First-principles data

CoZn3O4 [Pm] was studied in DFT (PBEsol), where its formation energy equals -1.2 eV/atom.
Within vdW-DF-cx, AgSbO3 [R-3] (on the lattice of NaSbO3) is found to have a calculated band gap of 0.0 eV. In experiments on unstrained AgSbO3 (ilmenite, R-3), the band gap is 2.5 eV (ceramic, 300 K, spectroscopic ellipsometry).
Within DFT (PBE), ordered Hg0.5Zn0.5Se [P3m1] ((0001)-plane biaxial strain: +1.6%, cell clamped out of plane) is found to have an energy relative to the unstrained cell of 3.869 meV/atom and a mean in-plane stress, positive in tension of 1.581 GPa.
HfPdSe2Te2 [Pm] was studied in PBE+D3(BJ), where its density equals 8.067 g/cm³, its mean distance to the nearest neighbour equals 2.631 Å, its lattice constant a equals 5.960 Å, its lattice constant b equals 3.841 Å, its lattice constant c equals 6.278 Å and its β of the conventional cell equals 90.65 °.
Within GFN1-xTB (tight binding), W3MoS2Se6 [P3m1] (-0.8% (0001) biaxial strain) is found to have a calculated smallest direct gap of 0.550 eV.
Within PET-OMat-S (machine-learned potential), In5Sb4Bi [Cm] is found to have a volume of 37 Å³/atom.
Within DFT (r2SCAN), RuTiCN [P6_3mc] (under 4 GPa pressure) is found to have a change in volume of -2.670 %.
Within DFT (PBEsol), CsCl-type LiHg (under uniaxial strain of -1.5% in the [110] direction) is found to have a density of 9.859 g/cm³, a mean distance to the nearest neighbour of 2.825 Å, a shortest distance from Li to its first shell of neighbours of 2.825 Å, a longest distance from Li to its first shell of neighbours of 2.839 Å and a mean transverse strain of 0.594 %.
BaW6O18 [P6mm] was studied in DFT-LDA (remark: doubtful: it includes the strain energy of another functional's geometry), where its formation energy equals -2.6 eV/atom.
Within DFT (r2SCAN), Zr2PtNiGe2 [P-4m2] (constrained to the Ti2PtNiGe2 lattice) is found to have a mean distance to the nearest neighbour of 2.472 Å and a mean distance from the Zr site to its 10 nearest neighbours of 2.743 Å.
Within PET-OMat-S (machine-learned potential), WNbCo6 [P-6m2] (remark: without LO-TO splitting) is found to have a highest zone-center phonon frequency of 290 cm-1.
Within DFT (PBEsol), Ti3V3C4Si2 [P3m1] is found to have a density of 5.057 g/cm³, a mean distance to the nearest neighbour of 2.145 Å, a lattice constant a of 2.979 Å, a lattice constant c of 17.12 Å and a mean distance from the V site to its first shell of neighbours of 2.052 Å.
LiBF4 [Cmcm] was studied in DFT (PBEsol), where its calculated band gap equals 8.5 eV.
Within DFT (r2SCAN), InGaAlP3 [Cc] (remark: doubtful: it includes the strain energy of another functional's geometry) is found to have an energy relative to the Cm order with 71% unlike pairs of -0.885 meV/atom.
Within MS2, a 2D sheet of TiS2 is found to have an ionization energy of 6.1 eV.
Li3N [P6/mmm] ((0001)-plane biaxial strain: +1%, cell clamped out of plane) was studied in revPBE, where its calculated band gap equals 1.1 eV. Experimentally, unstrained Li3N (hexagonal alpha-Li3N, P6/mmm) has a band gap of 2.18 eV (single crystal, optical measurement).